Compound; Space group; Case; Method; Remark; Theoretical band gap [eV]; lab value
B1 LiCl; -; -; PBE; -; 6.28; band gap 9.5 eV (NaCl structure, approximate value)
AlGaO3; R3c; (11-20) surface, 4.9 Å film; HSE06@PBE; -; 3.84; AlGaO3 (alloy, R-3c): band gap 6.45 eV (film, XPS energy-loss onset)
Co3Ni2Si10(001) surface; C2/m; 8.1 Å film; r2SCAN; -; 0.00; -
PbI2; Cmce; isolated sheet, 4 layers; HSE06@PBE; -; 2.93; PbI2 (R-3m): band gap 2.8 eV (film, 2 layers, scanning tunnelling spectroscopy)
SnSi2Ge3(100) surface; Pmn21; 4.1 Å film, hydrogen-capped; HSE06@PBE; -; 2.62; -
BaCuSbF; P4/nmm; -; r2SCAN; -; 0.00; -
Hf3ZrO8; I-42m; -; HSE06@PBE; -; 6.36; -
AlGaTe2; -; sheet; PBE0@PBE; -; 2.64; -
Mg2ZnCd3O6; Cm; -; HSE03; -; 1.93; -
K2WO4; C2/m; -; r2SCAN; -; 5.21; -
Ga5P2As3; Imm2; -; HSE06@PBE; -; 1.76; GaAs0.6P0.4 (alloy, F-43m): band gap 1.91 eV (300 K)
L12 TiZn3(111) surface; -; 6.7 Å film; PBEsol; -; 0.00; -
CrSiTe3; R-3; isolated sheet, 2 layers; HSE06; doubtful: the step to a band edge, which was taken from another method's bands, may not hold here; 1.05; bulk CrSiTe3 (layered rhombohedral R-3): band gap 0.4 eV (single crystal, 300 K, UV-visible absorption)
LaYAl2O6; R32; -; HSE06; -; 6.24; -
Pb5Se3Te2(100) surface; C2/m; 19.1 Å film; LDA; -; 0.61; -
TaSi2C2Sn; P3m1; -; r2SCAN; -; 0.00; -
Sn2S3Se; C2/m; isolated sheet, 2 layers; PBE0; -; 2.43; -
3C-SiC(110) surface; -; 10.8 Å film, hydrogen-capped; HSE06@PBE; -; 2.76; bulk SiC (β, sphalerite, F-43m): band gap 2.3 eV (298 K)
rutile HfO2(100) surface; -; 4.8 Å film; PBE; -; 4.48; bulk HfO2 (amorphous): band gap 5.7 eV (electron energy loss spectroscopy)
NbWCr2N2(100) surface; P4/nmm; 9.0 Å film; r2SCAN; doubtful; 0.00; -
HfSeTe; P3m1; isolated sheet, 2 layers; PBE+D3(BJ); -; 0.00; -
Ba3CdO4; Pm-3m; -; PBE; -; 0.00; -
NaSn2As2; C2/m; -; PBE+rVV10L; -; 0.00; NaSn2As2 (R-3m): band gap 0 eV (metallic, no gap)
PbSe; -; film, in (110) orientation,, about 13 Å thick, with Cd for the outermost Pb; HSE06@PBE; -; 0.69; -
Co2Pd(001) surface; Immm; 7.9 Å film; PBEsol; -; 0.00; -
GaInSb2; P3m1; (11-20) surface, 9.1 Å film; LAK; -; 1.18; bulk Ga0.5In0.5Sb (alloy, F-43m): band gap 0.43 eV
HfSi2; -; film, in (110) orientation,, about 11 Å thick, with Zr for the outermost Hf; PBE; -; 0.00; -
InAlSSe; Pm; -; HSE06+D3(BJ); -; 1.86; -
Sn3Ge3Si4; Cm; -; LDA; -; 0.00; -
Sn2SiC(11-20) surface; R3m; 3.8 Å film; r2SCAN; -; 0.54; -
CoCuSi2; -; film, in (010) orientation,, about 12 Å thick (on the ordered crystal's own axes); r2SCAN; -; 0.00; -
BP; -; isolated sheet; r²SCANh; -; 1.47; -